DFT results

Calculations on TaN (space group P63/mmc) with PET-OMat-S (machine-learned potential) yield a lowest zone-centre optic mode frequency (negative when imaginary) of 130.9 cm⁻¹.
With GGA-PBEsol, we obtain for Cu₂AuCl₃ (space group P3̄m1, #164) a formation energy of -0.14 eV/atom.
With HSEsol, we obtain for Sr₂TiPbO₆ (space group Amm2, #38) a calculated Eg of 1.95 eV.
Calculations on W₂Mo (space group Fmmm, #69) (under uniaxial strain of -3% in the [100] direction) with EAM (force field) yield an energy difference ΔE with respect to the unstrained lattice of 17.77 meV/atom and a uniaxial stress σ (positive in tension) of -11.77 GPa.
Calculations on Ge₅C₃ (space group P4̄3m, #215) with PET-MAD-S 1.6 (machine-learned potential) yield a lowest zone-centre optic mode frequency (negative when imaginary) of 150.0 cm⁻¹.
In experiments on Na2S (Fm-3m), the formation enthalpy is -365 kJ/mol (298 K, thermochemical tables). Calculations on antifluorite Na₂S with PBE+D4 yield a formation energy of -1.11 eV/atom.
As measured, unstrained KZnF3 (Pm-3m) has a volume of 13.29 Å³/atom (diffraction). Calculations on perovskite KZnF3 (space group Pm-3m) (-0.75% uniaxial strain along [001]) with r²SCAN yield a cell volume per atom of 13.2 A^3/atom.
With GGA-PBE, we obtain for FeNi (space group Pm3̄m, #221) (remark: doubtful) an average Fermi velocity of 2.457 10⁵ m/s.
Calculations on MoWO5 (space group I4mm) with GGA-PBEsol yield a formation energy of -1.92 eV/atom.
Calculations on W₂MoO₉ (space group Cmmm, #65) (under uniaxial strain of -1.5% in the [010] direction) with GGA-PBEsol yield a lattice constant a of 7.433 Å, a unit-cell parameter b of 12.61 Å, a unit cell dimension c of 3.805 Å, a volumetric mass density of 5.660 g/cm³, a mean distance to the closest neighbouring atom of 1.894 Å and a minimum first-shell distance around W of 1.891 Å.
With r²SCAN, we obtain for an isolated sheet of GaSb (remark: doubtful) an electronic density of states near the Fermi level (within about 0.2 eV) of 0.088 states/eV per atom.
With SevenNet-l3i5 (machine-learned potential), we obtain for Cs₂AgSbI₆ (space group P4/mmm, #123) (+3.6% biaxial strain parallel to (100), zero out-of-plane strain) an energy difference ΔE with respect to the unstrained lattice of 13.28 meV/atom and a half-trace of the in-plane stress tensor (compression negative) of 1.145 GPa.
Calculations on TiPt₃SSe₇ (space group Pm, #6) with PBE+D3(BJ) yield a calculated Eg of 0.00 eV.
Calculations on an isolated sheet of ordered GeS₀.₅Se₀.₅ (uniaxially strained by +4% along a shortest lattice vector, transverse dimensions unchanged) with HSE yield an EA of 3.37 eV.
Calculations on vacancy-ordered double perovskite Rb₂SnBr₆ with GGA-PBEsol yield an effective mass of electrons of 0.30 mₑ.
Measurements on InAs (wurtzite, P63mc) find a band gap of 0.44 eV (nanostructure, 300 K, polarized photocurrent spectroscopy). Calculations on WZ InAs (constrained to the InP lattice) with r2SCAN+D3(BJ) yield a calculated Eg of 0.78 eV.
With GGA-PBE, we obtain for CsAlMo2O8 (space group P-3m1) (at 1.5 GPa) a calculated minimum direct band gap of 3.901 eV.
With GGA-PBE, we obtain for WVO₄ (space group Cmmm, #65) a magnetic moment per atom of 0.35 μB per atom.
With GGA-PBE, we obtain for ordered GaTe₀.₅Se₀.₅ (space group Fmmm, #69) (+1% (001) biaxial strain) a cell volume per atom of 27.0 A^3/atom.
Calculations on NiPt (space group Pm3̄m, #221) with DFT-LDA (remark: doubtful: it includes the strain energy of another functional's geometry) yield an E − E(P4/mmm) of 68.47 meV/atom.
With PET-OMAD-S (machine-learned potential), we obtain for Cd₂HgS₂Se (space group P3m1, #156) a formation energy of -0.46 eV/atom.
When BaFBr (P4/nmm) is measured, the band gap is 8.3 eV (excitation spectrum threshold). With PBE0, we obtain for matlockite-type BaFBr (space group P4/nmm) a calculated minimum direct band gap of 6.764 eV.
With GFN1-xTB (tight binding), we obtain for ordered Sn₀.₂Si₀.₃Ge₀.₅ (space group R3m, #160) (under uniaxial strain of -0.75% in the [0001] direction) an energy difference ΔE with respect to the unstrained lattice of 0.450 meV/atom and a uniaxial stress σ (positive in tension) of -0.779 GPa.
With GGA-PBEsol, we obtain for Cu₂AlSe₂ (space group I4/mmm, #139) (remark: without LO-TO splitting) an ω_max(Γ) of 207 cm⁻¹.
Calculations on La₂ScIn₉ (space group P3̄m1, #164) with SevenNet-l3i5 (machine-learned potential) yield a formation energy of -0.44 eV/atom.
With MACE-MPA-0 (machine-learned potential), we obtain for Fe2GaO4 (space group Imma) (+1.2% biaxial strain in the (001) plane) a cell volume per atom of 11.4 A^3/atom.
With PET-OMat-S (machine-learned potential), we obtain for CrZrCN (space group P4/mmm, #123) (remark: not the ground state) a cell volume per atom of 11.2 A^3/atom.
Calculations on Ni₃Te₂ (space group P2₁/m, #11) (+0.5% (001) biaxial strain) with revPBE yield an electronic density of states near the Fermi level (within about 0.2 eV) of 0.998 states/eV per atom, an energy difference ΔE with respect to the unstrained lattice of 0.356 meV/atom and a half-trace of the in-plane stress tensor (compression negative) of 0.633 GPa.
When InGaO3 (P63/mmc) at ambient pressure is measured, the volume is 11.42 Å³/atom (diffraction). Calculations on β-InGaO₃ (P = 2.5 GPa) with GGA-PBE yield a cell volume per atom of 12.6 A^3/atom.
Calculations on InGaAl2N4 (space group Pm) (+2.4% biaxial strain in the (010) plane) with GGA-PBEsol yield a cell volume per atom of 12.3 A^3/atom.
Calculations on SiSe₂ (space group P6₂22, #180) with GLLB-SC yield an effective mass of electrons of 0.21 mₑ.
Calculations on an isolated sheet of ZrTiSnSe₆ (+2.4% in-plane biaxial strain) with GGA-PBEsol yield an EA of 5.44 eV.